compound & space group & system & functional & remark & result & experiment \\
\hline
Hf$_{2}$SnO$_{6}$ & C222 & - & PBEsol & - & V/N 24 Å^3/atom & - \\
PbMg & Pmma & - & PBEsol & - & unit-cell edge length a 5.336 Å; b lattice parameter 3.542 Å; c-axis length 5.336 Å; crystallographic density D$_{x}$ 7.623 g/cm^3; mean nearest-neighbour distance 3.200 Å; shortest interatomic distance 3.200 Å & - \\
CdMgSSe & P3m1 & (11-20) surface, 8.3 Å film & HSE06@PBE & - & calculated E$_{g}$ (direct) 3.257 eV & - \\
BeZrSi & P6$_{3}$/mmc & Al substitutional on Si, 1 in 8 & WC & - & calculated energy gap between occupied and unoccupied states 0.000 eV & - \\
ordered AlP$_{0.5}$As$_{0.5}$ & R3m & neutral Al-on-P antisite, under +1% of biaxial strain in the (0001) plane ({111} on the underlying cubic axes), 64-atom cell, from the pure elements & SevenNet-0 (machine-learned potential) & - & formation energy E$_{f}$ 2.7 eV & - \\
In4AsP3 & Amm2 & - & PBE & - & formation enthalpy -0.2 eV per atom & - \\
Al5P2As3 & Cm & (010) surface, 4.0 Å film & HSE03 & - & ionisation energy 6.1 eV & - \\
W$_{3}$VGe$_{2}$Si$_{6}$ & C2/m & (1 0 0)-oriented surface, 3.9 Å film & PBE & - & work function Φ 4.7 eV & - \\
tetragonal AlPt$_{3}$ & P4/mbm & Sn substitutional on Al, 25% Sn & PBE & doubtful: the average over energy may be far from the value at the Fermi level itself, and can even change the other way & DOS near E$_{F}$ (about ±0.4 eV) 0.509 states/eV per atom & - \\
zinc-blende ZnS & F-43m & (110) surface, 3.8 Å film & PBE & - & E$_{vac}$ − E$_{CBM}$ 3.2 eV & electron affinity = 3.8 eV ((110) face, photoemission ionisation energy minus band gap) \\
VSn2S6 & C2/m & - & PBE+D3(BJ) & - & magnetic moment per atom 0.1 μ_B/atom & - \\
In$_{3}$P$_{2}$As & I$\bar{4}$m2 & - & PET-OMAD-S (machine-learned potential) & - & formation enthalpy -0.2 eV per atom & - \\
rutile titania & - & (0 0 1)-oriented surface, 4.4 Å film & rigid-ion Morse (force field) & - & E$_{surf}$ 2.4 J m-2 & TiO2 (rutile, P42/mnm): mean surface energy = 2.2 J/m² (surface enthalpy) \\
Mg3SSeTe & P3m1 & - & PBE & - & calculated band-gap energy 1.5 eV & - \\
FeB-type zirconium monogermanide & - & (1 0 0)-oriented surface, 10.6 Å film & PBE & - & DOS near E$_{F}$ (about ±0.2 eV) 0.582 states/eV per atom & - \\
HfTiC2 & P4/mmm & V substituting for Ti, 1 in 8 & rev-vdW-DF2 & doubtful: it includes the strain energy of another functional's geometry & ΔE$_{sub}$ 1.2 eV & - \\